DFT results

r²SCAN run on HfMo2N3 [P-6m2] finished: density of states within about 0.4 eV of the Fermi level = 0.397 states/eV per atom
GGA-PBE run on LaY [P-6m2], under biaxial strain of +3.6% in the (0001) plane (remark: doubtful) finished: density of states within about 0.2 eV of the Fermi level = 1.886 states/eV per atom, energy relative to the unstrained cell = 18.11 meV/atom
GGA-PBEsol run on HfRhGe [P-62m], under biaxial strain of +2% in the (0001) plane finished: volume = 16.3 Å³ per atom
r²SCAN run on FeCoMn2 [F-43m] (remark: doubtful) finished: volume = 13.0 Å³ per atom
HSE run on FeBr2, 2D sheet, under an in-plane biaxial strain of +3% (remark: doubtful: this k-mesh is coarse for a metal) finished: work function = 5.42 eV
revPBE run on rhombohedral BaTiO3 [R3m], under biaxial strain of +1% in the (0001) plane finished: volume = 14.2 Å³ per atom [measured: unstrained BaTiO3 (R3m): volume 12.85 Å³/atom (diffraction)]
GGA-PBE run on HfNbV2O8 [P2], ferromagnetic (001) sheets with alternating magnetization (remark: doubtful) finished: density of states within about 0.4 eV of the Fermi level = 0.532 states/eV per atom, spin polarisation near the Fermi level = 0.97 %
LDA run on W2S3Se, 2D sheet, uniaxially strained by +0.5% along a shortest lattice vector (remark: doubtful) finished: ionization potential = 5.59 eV
PBE+D3(BJ) run on Ga3Sb2PAs4 [R3m], on the lattice of Ga3Al2PAs4 finished: density of states within about 0.2 eV of the Fermi level = 0.426 states/eV per atom
BLYP run on CaBi2Pb [P4/mmm] (remark: without LO-TO splitting) finished: top optical phonon = 109 cm⁻¹
PBE+D3(BJ) run on LiGa2 [P6/mmm] (remark: doubtful) finished: mean Fermi velocity = 9.445 10⁵ m/s
PET-OMat-S+D3(BJ) (machine-learned potential) run on Si3Ge3N8 [R3] finished: energy of formation = -0.67 eV per atom
r²SCAN run on In2GaAsSb2 [P3m1], +2% uniaxial strain along [1-100] finished: lowest optical phonon at the zone centre (negative if imaginary) = 35.93 cm⁻¹
GGA-PBEsol run on HgIn [R-3m] finished: volume = 24.4 Å³ per atom [measured: volume 24.34 Å³/atom (diffraction)]
PBE+U run on Eu2Os5GaSi8 [I4/mmm] finished: net moment = 0.88 μB per atom
CHGNet 0.3.0 (machine-learned potential) run on rutile TiO2 finished: bulk modulus = 197 GPa [measured: bulk modulus 217.1 GPa (rutile)]
GGA-PBEsol run on Si-III, 1.5 GPa (remark: without LO-TO splitting) finished: top optical phonon = 479 cm⁻¹ [measured: Si (diamond, Fd-3m) at ambient pressure: highest zone-centre phonon 520.2 cm⁻¹ (single crystal, 298 K, Raman scattering)]
PBE+D3(BJ) run on HgO2 [Pa-3] finished: lowest optical phonon at the zone centre (negative if imaginary) = 40.60 cm⁻¹
GGA-PBEsol run on TaBi2SbO10 [P4mm], 4.5 GPa finished: calculated band gap = 0.00 eV
LDA run on PbF2 [Fm-3m] finished: bulk modulus = 88 GPa [measured: bulk modulus 60.17 GPa (fluorite, 298 K, adiabatic, from single-crystal elastic constants, resonance)]
GGA-PBEsol run on AgC6 [P6/mmm] finished: density of states within about 0.2 eV of the Fermi level = 0.131 states/eV per atom
non-SCC DFTB (tight binding) run on diamond (C), +1% biaxial strain in (111), no Poisson relaxation (remark: without LO-TO splitting) finished: top optical phonon = 1347 cm⁻¹ [measured: unstrained C (diamond, Fd-3m): highest zone-centre phonon 1332 cm⁻¹ (single crystal, Raman)]
MACE-MPA-0+D3(BJ) (machine-learned potential) run on PbGeO3 [Cmcm] (remark: without LO-TO splitting) finished: top optical phonon = 610 cm⁻¹
GFN1-xTB (tight binding) run on InGa4As5 [R3m] finished: elastic constant C44 = 22.37 GPa, Poisson's ratio (Hill average) = 0.302, Vickers hardness (empirical estimate) = 3.995 GPa, longitudinal speed of sound in a polycrystal = 4.214 km/s, transverse speed of sound in a polycrystal = 2.242 km/s, elastic Debye temperature = 257.7 K
BLYP run on TiCrAlC [P3m1], under uniaxial strain of +3% in the [0001] direction finished: density of states within about 0.4 eV of the Fermi level = 0.655 states/eV per atom
vdW-DF-C09 run on GeSb2S4 [R3m], 3 GPa finished: volume = 21.6 Å³ per atom
GGA-PBEsol run on Ba4Bi3 [I-43d], under biaxial strain of +1.5% in the (111) plane (remark: doubtful) finished: density of states within about 0.4 eV of the Fermi level = 0.619 states/eV per atom
SevenNet-l3i5 (machine-learned potential) run on MnCoB2 [P21/m] finished: lowest optical phonon at the zone centre (negative if imaginary) = 178.8 cm⁻¹
r2SCAN+rVV10 run on InGaAl2As2Sb2 [Pm], under biaxial strain of +1.2% in the (001) plane finished: calculated band gap = 0.00 eV
r²SCAN run on La3NbO7 [Cmcm], under biaxial strain of -2.4% in the (001) plane finished: longest distance from Nb to its first shell of neighbours = 2.032 Å, strain normal to the (001) plane = 1.769 %
r²SCAN run on Pb3CdSn2S6 [Cmmm] finished: volume = 25.0 Å³ per atom
HSE run on NaCsClI [P4/mmm] finished: calculated band gap = 4.47 eV